{"formula": "tetragonal ADA (NH₆AsO₄)", "xc": "r2SCAN+D4", "unit-cell edge length a [Å]": 7.571, "c-axis length [Å]": 7.673, "measured": "a = 7.72, c = 7.76 Å (H2_2 (KH2PO4 type))"}
{"formula": "rock-salt RbF", "sg": "Fm-3m", "xc": "vdW-DF-cx", "unit-cell edge length a [Å]": 5.655, "measured": "a = 5.63 Å (NaCl structure, x-ray diffraction)"}
{"formula": "B2 TiRu", "xc": "r2SCAN+D3", "unit-cell edge length a [Å]": 3.051, "measured": "a = 3.06 Å"}
{"formula": "Rh2O3", "sg": "R-3c", "xc": "revPBE+D3", "unit-cell edge length a [Å]": 5.153, "c-axis length [Å]": 13.892, "measured": "a = 5.108, c = 13.87 Å (corundum, low-temperature modification)"}
{"formula": "chalcopyrite-type ZnGeP₂", "xc": "DFT-LDA", "unit-cell edge length a [Å]": 5.373, "c-axis length [Å]": 10.626, "measured": "a = 5.465, c = 10.708 Å (chalcopyrite, single crystal)"}
{"formula": "orthorhombic PtSi", "xc": "DFT (PBEsol)", "unit-cell edge length a [Å]": 5.588, "lattice constant b [Å]": 3.603, "measured": "a = 5.577, b = 3.587, c = 5.916 Å (diffraction, on the paper's own axes)"}
{"formula": "CsOs₂O₆", "sg": "Fd-3m", "xc": "PBE0", "unit-cell edge length a [Å]": 10.145, "measured": "a = 10.149 Å (β-pyrochlore)"}
{"formula": "Hf2Au", "sg": "I4/mmm", "xc": "DFT (r2SCAN)", "unit-cell edge length a [Å]": 3.227, "c-axis length [Å]": 11.674, "measured": "a = 3.231, c = 11.606 Å (X-ray powder diffraction)"}